## NiO (R-3m, No. 166)
vdW-DF results
magnetization M: 0.00 μB/atom

## VWSe4 (P-6m2, No. 187), on the lattice of WMoSe4
HSE06 results
magnetization M: 0.17 μB/atom

## NiPtCoCu (Pmmm, No. 47), +0.75% biaxial strain in the (100) plane
PBEsol results
magnetization M: 0.68 μB/atom

## TaTi2KO6 (P4mm, No. 99), at 5 GPa
HSE03 results
remark: not the ground state
magnetization M: 0.19 μB/atom

## FeNi (C2/m, No. 12)
rSCAN results
magnetization M: 1.75 μB/atom
observed: FeNi (alloy, Fm-3m): saturation moment per atom 1.64 μB (magnetic induction)

## SnCu2GeO6 (R3, No. 146)
PBEsol results
magnetization M: 0.20 μB/atom

## RuTiSr2O6 (I4/m, No. 87), -3.6% biaxial strain in the (100) plane
PBE results
remark: doubtful
magnetization M: 0.20 μB/atom

## NiCo4Rh2 (Imm2, No. 44)
PBE results
magnetization M: 1.15 μB/atom

## RuNbBa2O6 (Fm-3m, No. 225)
r²SCAN results
magnetization M: 0.10 μB/atom

## FeMn2Te3 (R-3c, No. 167), +1.5% biaxial strain in the (0001) plane
PBEsol results
remark: doubtful
magnetization M: 1.41 μB/atom

## Mn9Y4O17 (P1, No. 1)
PBE+U results
magnetization M: 0.17 μB/atom

## InNi22B6 (F-43m, No. 216)
PBE results
magnetization M: 0.01 μB/atom

## RuZrSr3O7 (I4mm, No. 107), at 4 GPa
r²SCAN results
magnetization M: 0.17 μB/atom

## Fe3N (P6322, No. 182), +2% biaxial strain in the (11-20) plane, other dimensions held
PBEsol results
magnetization M: 1.51 μB/atom
observed: unstrained Fe3N (ε, P6322): saturation moment per atom 1.49 μB (298 K)

## Ni4LuSrO7 (Cmc21, No. 36)
r²SCAN results
magnetization M: 0.08 μB/atom

## In4FeLa (Pmma, No. 51)
PBE results
magnetization M: 0.00 μB/atom